Computed values

Calculations on Hg2SSe [P-4m2] with PET-OMAD-S (machine-learned potential) yield a Hill shear modulus of 13.48 GPa, an E_VRH of 37.31 GPa, a second-order elastic constant C11 of 79.01 GPa, a second-order elastic constant C12 of 33.28 GPa, a second-order elastic constant C13 of 48.24 GPa and a second-order elastic constant C33 of 63.40 GPa.
With WC, we obtain for hcp Co [P63/mmc] (ε_biax = -1.6% in the (0001) plane) a near-Fermi-level density of states (DOS, window half-width ≈ 0.2 eV) of 0.834 states/eV per atom, an electron spin polarization in an energy window around E_F of -63.73 % and a maximum local spin moment of 1.583 μ_B. Experimentally, unstrained Co (P63/mmc) has an ordered moment of 1.71 μB (powder, for Co).
Calculations on TaSiC2 [P3m1] (ordering with P3m1 symmetry, 38% of pairs unlike) with DFT-PBE yield a near-Fermi-level density of states (DOS, window half-width ≈ 0.4 eV) of 0.311 states/eV per atom.
With DFT-PBEsol, we obtain for CSi3 [P3m1] (ε_biax = -0.5% in the (0001) plane) a volume of 14 A^3/atom.
Calculations on Al2TeSe [Cm] with HSE06@PBE yield a calculated E_g of 1.5 eV.
With DFT (LDA), we obtain for 2H-YCuO2 (P = 3 GPa) a volume of 14 A^3/atom.
Calculations on layered LiCoO2 with revPBE yield a calculated smallest direct gap of 0.978 eV.
With r2SCAN+D3(BJ), we obtain for WSeTe [P-6m2] (ε_biax = -0.75% in the (0001) plane) (remark: doubtful) a ⟨ε_∞⟩ of 13.64 and a zero-frequency electronic refractive index (directional average) of 3.694.
Calculations on HfTi2 [C2/m] (+2.4% uniaxial strain along [001]) with DFT-r2SCAN yield a volume of 19 A^3/atom.
Calculations on MoIr2B4 [Immm] with DFT (LDA) yield a near-Fermi-level density of states (DOS, window half-width ≈ 0.2 eV) of 0.259 states/eV per atom.
Calculations on VO2 [I4/mmm] with DFT-PBE yield a second-order elastic constant C13 of 77.19 GPa, a second-order elastic constant C33 of 124.0 GPa, a second-order elastic constant C44 of 15.49 GPa, a maximum local spin moment of 0.742 μ_B and a Voigt-Reuss-Hill Poisson ratio ν_VRH of 0.436.
With PET-OMat-S (machine-learned potential), we obtain for ZrTi3Si3Ge [Pm] a volume of 16 A^3/atom.
Calculations on Sn3S2Se4 [P3m1] with DFT-HSE06 yield a calculated smallest direct gap of 1.555 eV.
With PET-OMat-S (machine-learned potential), we obtain for HfAg3 [P63/mmc] a second-order elastic constant C44 of 29.89 GPa, a Voigt-Reuss-Hill Poisson ratio ν_VRH of 0.371, a longitudinal wave speed c_L in a polycrystal of 3.609 km s⁻¹, a shear sound speed (polycrystalline) of 1.635 km s⁻¹ and a θ_D from elastic constants of 206.1 K.
With MACE-MPA-0 (machine-learned potential), we obtain for CuAl3 [C2/m] (uniaxial [100] strain of +2.4%) (remark: without LO-TO splitting) a highest-frequency Γ mode without LO–TO splitting of 306 cm^-1.
Calculations on ZrSiC2 [P3m1] with GW (G0W0 from PBE) yield a calculated smallest direct gap of 1.623 eV.